crystal & symmetry & case & method & remark & result & expt. \\
\hline
Pb$_4$MnSe$_4$Te & I$\bar{4}$, No. 82 & - & r2SCAN & - & E$_f$ -0.6 eV atom⁻¹ & - \\
ScY$_2$Ga$_2$N$_5$ & Imm2, No. 44 & - & PBEsol & - & frequency of the lowest Γ-point optical mode (negative values denote imaginary frequencies) 56.98 cm⁻¹ & - \\
Mg$_2$Cd$_4$Se$_4$TeS & Cm, No. 8 & in the unit cell of Mg$_2$Zn$_4$Se$_4$TeS & HSE06 & doubtful: a control may not isolate what it is meant to, or may not be quite as described & average electron effective mass 0.16 m_0 & - \\
Y2CoNi4Si3 & P-4m2 & at 6 GPa & PBEsol & - & average volume per atom 14 Å³ per atom & - \\
YTaO$_4$ & P2$_1$, No. 4 & - & PBEsol & - & v$_t$ (polycrystal) 3.338 km/s; elastic Debye temperature θ$_D$ 487.3 K & - \\
HfSiO$_4$ & I4$_1$/amd, No. 141 & +1% strain applied along the [001] axis & PBEsol & doubtful: the result may have an error that comes from the set-up or the analysis & average electron effective mass 1.58 m_0 & - \\
BaIrGeO$_6$ & P312, No. 149 & - & N12 & - & density of states within about 0.2 eV of the Fermi energy 0.440 states/eV per atom; spin polarisation of the electronic states near the Fermi level 45.13 %; largest single-site spin moment (m$_{max}$) 1.251 μ_B & - \\
BaAgCuPb$_2$ & P4/nmm, No. 129 & - & r2SCAN & - & density of states within about 0.2 eV of the Fermi energy 0.478 states/eV per atom & - \\
W$_2$MoTe$_6$ & C2/m, No. 12 & - & r2SCAN+rVV10 & - & density of states within about 0.2 eV of the Fermi energy 0.395 states/eV per atom & - \\
MnGaAl$_3$ & Imma, No. 74 & - & PBEsol & - & density of states within about 0.2 eV of the Fermi energy 0.430 states/eV per atom; spin polarisation of the electronic states near the Fermi level -2.53 %; largest single-site spin moment (m$_{max}$) 0.651 μ_B & - \\
La$_4$Ni$_8$AgPdSb$_6$ & I$\bar{4}$2m, No. 121 & - & r2SCAN & - & E$_f$ -0.7 eV atom⁻¹ & - \\
ScHfIn$_4$ & F$\bar{4}$3m, No. 216 & - & PBEsol & - & density of states within about 0.2 eV of the Fermi energy 0.489 states/eV per atom; Hill-averaged shear modulus G$_H$ 42.13 GPa; Young's modulus E in the Hill approximation 108.0 GPa; elastic constant C$_{11}$ 140.9 GPa; elastic constant C$_{12}$ 53.62 GPa; elastic constant C$_{44}$ 41.13 GPa & - \\
Y2NiZn & P4/mmm & - & WC & - & elastic constant C$_{13}$ 58.60 GPa; elastic constant C$_{33}$ 113.4 GPa; elastic constant C$_{44}$ 34.36 GPa; ν (Hill average) 0.308; polycrystalline longitudinal elastic wave velocity v$_l$ 4.493 km/s; v$_t$ (polycrystal) 2.366 km/s & - \\
Y$_2$FeNiGe$_4$ & Amm2, No. 38 & - & r2SCAN & - & E$_f$ -0.6 eV atom⁻¹ & - \\
rhombohedral lanthanum chromite & - & (10-10) plane strained biaxially by -1.5% & PBEsol & - & unit cell dimension c 12.92 Å; calculated density 7.099 g cm⁻³; average nearest-neighbor distance 2.032 Å; min. La–1NN distance 2.415 Å; longest La–X distance (X = first-shell neighbor) 2.739 Å; ε$_{zz}$ (z normal to the (10$\bar{1}$0) plane) 1.345 % & unstrained LaCrO3 (Pnma): density 6770 kg/m³, or 6.77 g/cm³ (298 K, theoretical density from lattice constants); unstrained LaCrO3 (R-3c): a = 5.53, c = 13.354 Å (diffraction) \\
NaSr$_3$Pd & I4mm, No. 107 & - & PBEsol & - & average volume per atom 41 Å³ per atom & - \\
GeSb4S7 & P-3m1 & +0.75% biaxial strain in the (0001) plane & HSE06 & - & theoretical bandgap energy 0.8 eV & - \\
SbTeSe$_3$ & P2$_1$/m, No. 11 & at a pressure of 4.5 GPa & OFR2 & - & theoretical bandgap energy 0.0 eV & - \\
PbZnTe$_2$ & P4/mmm, No. 123 & - & N12-SX & - & density of states within about 0.2 eV of the Fermi energy 0.215 states/eV per atom; mean carrier speed at the Fermi energy 7.117 10⁵ m/s & - \\
γ-nitrogen (N) & - & - & rVV10 & doubtful & hole conductivity effective mass (directional harmonic mean) 4.823 m_0 & - \\
Be$_2$Zn$_3$S$_5$ & R3m, No. 160 & - & SevenNet-0 (machine-learned potential) & - & average volume per atom 18 Å³ per atom & - \\
cubic double perovskite Sr$_2$AlTaO$_6$ & - & - & DD-r2SCANH & - & theoretical bandgap energy 6.1 eV & - \\
Bi4Sb3Se & Pm & - & PBEsol & - & frequency of the lowest Γ-point optical mode (negative values denote imaginary frequencies) 23.43 cm⁻¹ & - \\
Nb$_2$MnIn & P4/mmm, No. 123 & -0.5% (001) biaxial strain & mTASK & - & density of states within about 0.2 eV of the Fermi energy 0.605 states/eV per atom; mean carrier speed at the Fermi energy 4.440 10⁵ m/s & - \\